Simulation summary

crystal & symmetry & system & observed & method & remark & calculated band gap [eV] \\
\hline
AgLiSb2F12 & R-3m & at 10 gigapascals & - & GGA-PBEsol & - & 1.6 \\
SbVTe4 & - & two-dimensional (2D) nanosheet, uniaxially strained in-plane by +3%, normal to a shortest lattice vector & - & GGA-PBEsol & - & 0.0 \\
Y2InGaO6 & P-6m2 & at 8 gigapascals & - & HSEsol & - & 4.1 \\
TiW7 & Cmmm & - & - & r2SCAN+SOC & - & 0.0 \\
CdMnTe2 & Cm & under uniaxial strain of -1.5% in the [100] direction & unstrained CdMnTe2 (alloy, F-43m): band gap = 2.2 eV (293 K, optical absorption edge) & HSE06 & - & 2.3 \\
HfZrO4 & Pc & -0.5% uniaxial strain along [100] & - & PBE0@PBE & - & 6.4 \\
MgZnF4 & Cmmm & +4.5% shear strain between [010] and [001] & - & GW (G0W0 from PBE) & - & 8.7 \\
MgGeN2 & P3m1 & (0001) plane strained biaxially by +1% & MgGeN2 (Pna21): band gap = 4.28 eV (film, optical transmittance) & PBE+D3(BJ) & - & 0.2 \\
TaNb3As2Bi2 & Cm & - & - & HSE06 & - & 0.0 \\
GeSe & - & two-dimensional (2D) nanosheet, biaxial in-plane strain ε = -3% & - & GLLB-SC & doubtful: the k-points may have missed a band edge, or a crossing of bands & 0.9 \\
rhombohedral perovskite KNbO3 & - & - & - & GGA-PBE & - & 2.5 \\
MoSi2-type Hf2Cu & I4/mmm & fixed Hf2Pd cell & - & GGA-PBE & - & 0.0 \\
B-Nb2O5 & C2/c & +2% uniaxial strain along [010] & unstrained Nb2O5 (phase not stated): band gap = 3.4 eV (approximate) & HSE06@PBE & - & 4.5 \\
NiAs-type MnSe & - & (0001) plane strained biaxially by +1% & unstrained MnSe (NaCl type, Fm-3m): band gap = 2.5 eV & GGA-PBEsol & doubtful: the gap is so narrow that the bands may be crossed or inverted & 0.1 \\
Cu3AsS4 & Pmn2_1 & (001) plane strained biaxially by +1.6% & unstrained Cu3AsS4 (Pmn21): band gap = 1.24 eV & SCAN & doubtful: the gap is so narrow that the bands may be crossed or inverted & 0.1 \\
Zr2FeSe2S2 & Cm & (001) plane strained biaxially by +1% & - & GGA-PBE & doubtful: the gap is so narrow that the bands may be crossed or inverted & 0.0 \\
In3GaAs3Bi & Amm2 & - & - & HSEsol & doubtful: the step to a band edge, which was taken from another method's bands, may not hold here & 0.0 \\
SnSi4C5 & I-4 & - & - & PBE+D3(BJ) & - & 1.8 \\
MgSiN2 & P3m1 & (0001) plane strained biaxially by +1% & unstrained MgSiN2 (wurtzite-type superstructure, orthorhombic, Pna21): band gap = 5.6 eV (powder, X-ray absorption and emission spectroscopy) & HSE06 & - & 2.6 \\
Ge5C3 & P3m1 & - & - & revTPSS & - & 0.0 \\
TiP & P6_3/mmc & - & - & GGA-PBE & - & 0.0 \\
TiTa2WAl8 & Imm2 & - & - & GGA-PBEsol & - & 0.0 \\
TiTaSiGe & Pmmm & (010) plane strained biaxially by -3% & - & GGA-PBE & - & 0.0 \\
Zr3Ti3Hg2 & R32 & - & - & LDA & - & 0.0 \\